Calculated properties

Sr2AlWO6 (space group I4/mmm)
functional: r2SCAN+U
volume per atom: 11.7 Å³/atom

CrIrO4 (space group Cmmm, #65)
functional: r2SCAN+U
volume per atom: 10.2 Å³/atom

LiLa2NiO6 (space group R-3, #148)
functional: r2SCAN meta-GGA
volume per atom: 11.1 Å³/atom

ordered LaMnGe1.5Si0.5 (space group I-4m2, #119)
functional: r2SCAN meta-GGA
volume per atom: 20.9 Å³/atom

SCl3F3 (space group I-4)
functional: r2SCAN+D4
volume per atom: 24.9 Å³/atom

Cd2AlPN4 (space group I-42m, #121)
functional: r2SCANh
volume per atom: 11.9 Å³/atom

2H-MoTe2 (space group P63/mmc)
functional: r2SCAN meta-GGA
volume per atom: 27.0 Å³/atom
lab value: volume 24.96 Å³/atom (diffraction)

FeRe2O8 (space group C2/m)
functional: r2SCAN+U+rVV10
volume per atom: 14.4 Å³/atom